At the r²SCAN level, tantalum tetraboride (TaB4) in P63/mmc, no. 194 shows a volume of 8.7 Å³ per atom.
According to PBE, Sr4Bi2O in I4/mmm has a volume of 32.2 Å³ per atom.
At the PBE level, HfVF6 in Fm-3m, no. 225 shows a volume of 17.2 Å³ per atom. When it is measured, the volume is 16.25 Å³/atom (diffraction).
At the r²SCAN+rVV10 level, TiNi2Si2 in I4/mmm, no. 139 shows a volume of 12.6 Å³ per atom.
According to r²SCAN, LiPtSb in F-43m, no. 216 has a volume of 19.3 Å³ per atom.
At the r²SCAN+rVV10 level, Sb2Te2S in Pm, no. 6 shows a volume of 31.4 Å³ per atom.
According to r²SCAN+U+rVV10, CoSb2O3Br2 in P-1 has a volume of 20.3 Å³ per atom.
At the r²SCAN level, NaGaS2 in I-42d shows a volume of 22.8 Å³ per atom.
At the r²SCAN level, Mn2Ni4SnGe in R-3m shows a volume of 12.8 Å³ per atom.
At the r²SCAN+rVV10 level, CsMgFeSeS2 in Cmcm, no. 63 shows a volume of 26.2 Å³ per atom.
At the PBEsol level, Cd2Mn3O8 in R-3m shows a volume of 11.2 Å³ per atom. In experiments on Cd2Mn3O8 (C2/m), the volume is 11.22 Å³/atom (diffraction).
According to vdW-DF3-opt2, Ir3SBr7 in P3m1, no. 156 has a volume of 24.3 Å³ per atom.
At the r²SCAN level, CaO2 in Pa-3 shows a volume of 13.2 Å³ per atom.
According to r²SCAN, U2Hf3Ga3 in P63/mcm, no. 193 has a volume of 20.7 Å³ per atom.
According to rev-vdW-DF2, Lu4O4TeSe in P2/m has a volume of 17.1 Å³ per atom.
At the PBE level, Bi8Te9 in R-3m, no. 166 shows a volume of 36.4 Å³ per atom. Experimentally, Bi8Te9 (R-3m) has a volume of 34.02 Å³/atom (diffraction).